[r²SCAN] Li1 Sn1 Yb1 in P-6m2: electronic DOS in a window of about ±0.2 eV centered on the Fermi energy = 0.376 states/eV per atom
[HSE12s] B20 manganese monogermanide, uniaxial strain ε = -3% along [001]: calculated bandgap = 0.0 eV; vs measured: unstrained MnGe (P213): band gap = 0 eV (a metal, no gap)
[r²SCAN] Co3 Mn8 Nb1 in P3m1 (remark: doubtful): electronic DOS in a window of about ±0.4 eV centered on the Fermi energy = 0.794 states/eV per atom, spin polarisation near the Fermi level = -10.00 %, elastic modulus C11 = 52.79 GPa, elastic modulus C12 = -64.10 GPa, elastic modulus C13 = 50.47 GPa, elastic modulus C33 = 221.9 GPa
[HSE] Au1 Pd3 Y2 in P4mm, uniaxial strain ε = +0.5% along [100]: average volume per atom = 20 A^3/atom
[r²SCAN] Bi1 Ni1 Rh1 Sb1 Sr1 in P4/nmm, +2.25% [100]/[001] shear strain: calculated bandgap = 0.0 eV
[HSE] wurtzite indium(III) phosphide in P63mc, +1.5% [0001]/[1-100] shear strain: calculated bandgap = 1.5 eV; vs measured: InP (P63mc): band gap = 1.42 eV (nanostructure, 300 K, photoluminescence)
[r²SCAN+D3(BJ)] Al1 Ga1 Te2 in Cm: heat of formation = -0.4 eV/atom
[r²SCAN+SOC] Ba1 Ca1 Cu1 Ge3 Zn4 in P-4m2: calculated bandgap = 0.0 eV
[r²SCAN] Cu2 Ni7 in P-62m: electronic DOS in a window of about ±0.2 eV centered on the Fermi energy = 0.955 states/eV per atom, spin polarisation near the Fermi level = -70.04 %, maximum local spin moment = 0.801 Bohr magnetons
[PET-OMat-S (machine-learned potential)] Ba2 N2 Ru1 in I4/mmm: Hill shear modulus = 23.80 GPa, polycrystalline Young's modulus (Hill) = 62.13 GPa, elastic modulus C11 = 84.50 GPa, elastic modulus C12 = 37.12 GPa, elastic modulus C13 = 32.46 GPa, elastic modulus C33 = 106.9 GPa
[r²SCAN+D3(BJ)] As4 S3 Te3 in Cm, +2.4% biaxial strain parallel to (001), zero out-of-plane strain (remark: doubtful): conduction-band effective mass = 0.28 m0
[r²SCAN] zinc nitride in Fmmm: electronic DOS in a window of about ±0.2 eV centered on the Fermi energy = 0.061 states/eV per atom
[MACE-MPA-0 (machine-learned potential)] BiTe in Fm-3m: elastic modulus C11 = 106.1 GPa, elastic modulus C12 = 12.13 GPa, elastic modulus C44 = -0.93 GPa
[r²SCAN] Al3 Hf2 Ru1 in P63/mmc, uniaxial strain ε = +2.4% along [11-20]: electronic DOS in a window of about ±0.4 eV centered on the Fermi energy = 0.682 states/eV per atom, E_strained − E_unstrained = 5.955 meV per atom, applied uniaxial stress (σ > 0 for tension) = 4.811 GPa
[PET-OMat-S (machine-learned potential)] B4 Mo1 W1 in R3m: energy measured from that of the R-3m ordering with an unlike-pair fraction of 14% = -1.082 meV per atom
[GGA-PBEsol] MnCoPt6Ni in Fmm2: theoretical density = 17.97 g/cm³, mean nearest-neighbor separation = 2.596 angstrom, cell parameter a = 3.837 angstrom, b lattice parameter = 11.25 angstrom, unit-cell parameter c = 11.50 angstrom, mean Co-site bond distance (CN = 12) = 2.642 angstrom